Calculations on Zr2RhNiCu2Al2 in P-4m2 with PBEsol yield an average volume per atom of 14.7 Å³/atom. With TM, we obtain for Na4K4SOSe2 in I4mm (remark: doubtful: the cell isn't fully relaxed) an average volume per atom of 24.8 Å³/atom. Calculations on Al4In3P4Sb3 in R3m with HSE12 yield an average volume per atom of 26.0 Å³/atom. With PET-OMAD-S (machine-learned potential), we obtain for BiInRb2I6 in R3 (at 4 GPa) an average volume per atom of 36.3 Å³/atom. With r²SCAN, we obtain for MgCN2 in R-3m an average volume per atom of 10.8 Å³/atom. With EAM (force field), we obtain for AgCu in P-3m1 an average volume per atom of 14.9 Å³/atom. With r²SCAN+SOC, we obtain for Hf2SiO in P63/mmc (+0.5% biaxial strain in the (0001) plane) an average volume per atom of 14.5 Å³/atom. Calculations on In2Zn6N in Fm-3m with r²SCAN+SOC yield an average volume per atom of 15.7 Å³/atom. Calculations on RhMoZrHf in P4mm with PET-OMat-S (machine-learned potential) yield an average volume per atom of 18.0 Å³/atom. Calculations on Y3PS2 in P-3m1 with r²SCAN yield an average volume per atom of 21.7 Å³/atom. With GFN1-xTB (tight binding), we obtain for ordered In0.5Al0.5P in P3m1 (at 1 GPa) an average volume per atom of 23.5 Å³/atom. When BiBa2SbO6 (R-3) is measured, the volume is 15.66 Å³/atom (diffraction). Calculations on rhombohedral double perovskite BiBa2SbO6 with SevenNet-l3i5+D3(BJ) (machine-learned potential) yield an average volume per atom of 15.9 Å³/atom.